DFT results

crystal; space group; case; functional; remark; average volume per atom [A^3/atom]; lab value
Sr3PbCu2O6; P-1; P-1 configuration, 39% heteroatomic pairs; PBEsol; -; 14.3; -
AgIn5; I4/mcm; at 3 GPa; HSE06; -; 23.8; -
SrPd2Pb2; P4/nmm; -; PBEsol; -; 24.5; -
PtCuZn4; C2/m; -; PET-OMAD-S (machine-learned potential); -; 13.3; -
Zr3AlO; Cmcm; ε_biax = +1.5% in the (001) plane; SevenNet-l3i5 (machine-learned potential); -; 18.2; -
PbAs; C2/m; -1.5% [001] uniaxial strain; r2SCAN+rVV10; -; 29.8; -
Ge2W; I4/mmm; -; r2SCAN; -; 15.1; -
BaSrAu3; Amm2; at 4 GPa; MACE-MPA-0 (machine-learned potential); -; 27.6; -
La5CoSn; P4/mmm; -3.6% biaxial strain in the (001) plane; revTPSS; -; 27.5; -
Sr4Zr3O10; I4/mmm; +1% [100] uniaxial strain; PBEsol; -; 14.7; -
C14H30Cl2N4O8; P1; -; rVV10; -; 8.3; volume 8.63 Å³/atom (293 K, diffraction)
Pb5S2Se2Te; C2/m; -1.5% uniaxial strain along [010]; PET-OMAD-S (machine-learned potential); -; 28.0; -
ordered AlP0.6As0.4; C2; -; HSE06; -; 21.4; -
Mn5Co; P-62m; -; r2SCAN; -; 10.3; -
TaNbMn2Ni4; P4/mmm; -1% [001] uniaxial strain; r2SCAN; -; 12.7; -
UWB4; Cmmm; ε_biax = +3% in the (001) plane; r2SCAN; doubtful; 11.0; -
In4PAsSb2; Amm2; at 1 GPa; HSE06; -; 30.3; -
BeZn3S3Se; P3m1; -; LDA; -; 18.0; -
NaMoIn2F6; P4/mmm; P4/mmm order with 33% unlike pairs; HSE06; -; 16.3; -
Ru2AgCu4; R3m; ε_biax = +0.75% in the (0001) plane; PET-OMAD-S (machine-learned potential); -; 13.0; -
AgAu2InBi2; P-4m2; -; r2SCAN; -; 25.4; -
SrCa4Ag5; P4/mmm; -; WC; -; 25.0; -
Li2CaAg2P2; R-3m; -; PBEsol; -; 16.8; -
Co4Al2Si3Ge; Cm; at 15 GPa; optPBE-vdW; -; 11.9; -